Task: estimate the DFT (PBEsol) result for cadmium metaarsenate in #162 (+3% biaxial strain in the (0001) plane, other dimensions held) (remark: without LO-TO splitting).
Answer: top zone-centre optical mode 686 cm⁻¹

Q: What does PBE+U give for Pd4Eu3Ge2Si2 in #71?
A: The atomic volume is 22 Å3/atom.

Q: What does GFN1-xTB (tight binding) give for GeSi13 in #8 (-4.5% biaxial strain in the (001) plane, other dimensions held)?
A: The theoretical band-gap energy is 0.0 eV.

Task: estimate the DFT (PBEsol) result for D022 tantalum trialuminide (+1% uniaxial strain along [110]).
Answer: unit-cell edge length a 3.846 Å, unit-cell parameter c 8.487 Å, mass per unit volume 6.927 g/cm³, avg. NN distance rNN 2.705 Å, minimum first-shell coordination distance d_min of Al 2.705 Å and longest center-to-vertex distance in the Al coordination polyhedron 2.864 Å
In the lab, unstrained TaAl3 (D022, I4/mmm) shows a = 3.839, c = 8.535 Å. In the lab, unstrained TaAl3 (I4/mmm) shows a density of 6.889 g/cm³ (X-ray).

Q: What does PBE+D3(BJ) give for WMo3S5Se3 in Pm (+1% uniaxial strain along [010])?
A: The longest center-to-vertex distance in the S coordination polyhedron is 2.417 Å and the strain averaged over the two transverse directions is -0.176 %.

Task: estimate the r2SCAN meta-GGA result for ZnCaCd2Mg2S6 in #8 (remark: doubtful).
Answer: mh* (harmonic average over directions) 0.805 mₑ

Q: What does MACE-MPA-0+D3(BJ) (machine-learned potential) give for PbZrCa2O6 in #123?
A: The atomic volume is 15 Å3/atom.

Q: What does GFN1-xTB (tight binding) give for titania in #137 (at 16 GPa) (remark: doubtful: it relaxed to a cell whose proportions differ from the given one's by over 8%)?
A: The electron effective mass m* is 2.71 mₑ.
When TiO2 (anatase, I41/amd) at ambient pressure is measured, the electron mass is 1 m_e (smallest effective mass, slightly oxygen-deficient).

Task: estimate the DFT (PBE) result for Cu4ScY3 in #229 (+1.5% biaxial strain in the (001) plane).
Answer: DOS near EF (about ±0.2 eV) 0.669 states/eV per atom, strain-induced change in total energy 3.098 meV/atom and average in-plane stress (σxx + σyy)/2 (tensile > 0) 1.713 GPa

Task: estimate the DFT (PBE) result for ordered Si0.5Ge0.5 in #194.
Answer: atomic volume 18 Å3/atom

Task: estimate the DFT (PBE) result for a nanosheet of MnMgCl4.
Answer: net magnetization 0.8 μB/atom

Task: estimate the r2SCAN meta-GGA result for Rb2KScF6 in I4/m.
Answer: atomic volume 18 Å3/atom
In the lab, it shows a volume of 18.27 Å³/atom (240 K, diffraction).

Task: estimate the DFT (PBE) result for vaterite calcium carbonate (Ama2 model) (+2% biaxial strain in the (001) plane) (remark: doubtful).
Answer: electron effective mass m* 1.07 mₑ

Q: What does HSE06@PBE give for orthorhombic tridymite (SiO2) in C2221 (+1% uniaxial strain along [001])?
A: The theoretical band-gap energy is 7.3 eV.
Experimentally, unstrained SiO2 (phase not stated) has a band gap of 9.0 eV (300 K).

Task: estimate the MACE-MPA-0+D3(BJ) (machine-learned potential) result for TiZrBa2O6 in #99 (-3.6% biaxial strain in the (001) plane, other dimensions held).
Answer: strain-induced change in total energy 49.53 meV/atom and average in-plane stress (σxx + σyy)/2 (tensile > 0) -17.02 GPa

Task: estimate the optB86b-vdW result for beta′-ZnCu.
Answer: DOS near EF (about ±0.2 eV) 0.248 states/eV per atom

Q: What does r2SCAN meta-GGA give for TlSe-type In0.5Ga0.5Se in #140 (-4.5% biaxial strain in the (100) plane)?
A: The unit-cell parameter c is 6.046 Å, the mass per unit volume is 5.744 g/cm³, the avg. NN distance rNN is 2.566 Å, the minimum first-shell coordination distance d_min of Se is 2.414 Å, the longest center-to-vertex distance in the Se coordination polyhedron is 2.414 Å and the out-of-plane strain ε⊥ for the (100) orientation is 4.065 %.
When unstrained In0.5Ga0.5Se (I4/mcm) is measured, a = 8.051, c = 6.317 Å (X-ray diffraction).

Q: What does PET-OMat-S (machine-learned potential) give for Hg2La in #191 (-3% biaxial strain in the (0001) plane, other dimensions held) (remark: without LO-TO splitting)?
A: The top zone-centre optical mode is 130 cm⁻¹.

Q: What does DFT (PBE) give for MoCrN2 in #25?
A: The DOS near EF (about ±0.2 eV) is 0.655 states/eV per atom and the mean Fermi speed is 3.377 10⁵ m/s.

Task: estimate the DFT (PBEsol) result for a sheet of WMoS4.
Answer: electron affinity χ 4.1 eV

Task: estimate the optB88-vdW result for SnZnLi2Se4 in #82.
Answer: theoretical band-gap energy 1.3 eV
Experimentally, SnZnLi2Se4 (Pc) has a band gap of 2.0 eV (powder, diffuse reflectance).

Task: estimate the r2SCAN+D3(BJ) result for ordered In0.25Ga0.75Te in #156.
Answer: theoretical smallest direct gap 0.778 eV

Q: What does rSCAN give for HfMoSe3Te in P3m1?
A: The DOS near EF (about ±0.2 eV) is 0.285 states/eV per atom.

Q: What does PET-OMAD-S (machine-learned potential) give for MoReTa2P4 in #25 (remark: without LO-TO splitting)?
A: The top zone-centre optical mode is 425 cm⁻¹.

Task: estimate the PBE+D3(BJ) result for VTiS2Te2 in #156.
Answer: net magnetization 0.1 μB/atom

Task: estimate the HSE06@PBE result for monoclinic Ga2S3 in Cc.
Answer: theoretical smallest direct gap 2.933 eV
In the lab, it shows a band gap of 3.05 eV (monoclinic, single crystal, 300 K, thermoreflectance).

Task: estimate the WC result for zinc-blende boron phosphide (+2.4% biaxial strain in the (001) plane).
Answer: theoretical band-gap energy 0.7 eV
In the lab, unstrained BP (F-43m) shows a band gap of 2.0 eV (298 K).

Q: What does DFT (PBE) give for VTi3O8 in #8 (-1.5% biaxial strain in the (001) plane, other dimensions held)?
A: The avg. NN distance rNN is 1.832 Å, the minimum first-shell coordination distance d_min of V is 1.666 Å and the longest center-to-vertex distance in the V coordination polyhedron is 1.666 Å.

Q: What does DFT (PBE) give for ZrMo3Fe3Ge6 in Cmm2 (remark: not the ground state)?
A: The net magnetization is 0.5 μB/atom.

Q: What does mBJ give for In2Mg3GeO8 in #8?
A: The electron effective mass m* is 0.41 mₑ.

Q: What does DFT (PBEsol) give for Li2Nb2O3Te3 in R3?
A: The DOS near EF (about ±0.2 eV) is 0.515 states/eV per atom.

Q: What does LDA (VWN) give for MnCo in #166 (+2.4% shear strain between [11-20] and [0001]) (remark: doubtful)?
A: The maximum local spin moment is 0.000 μ_B.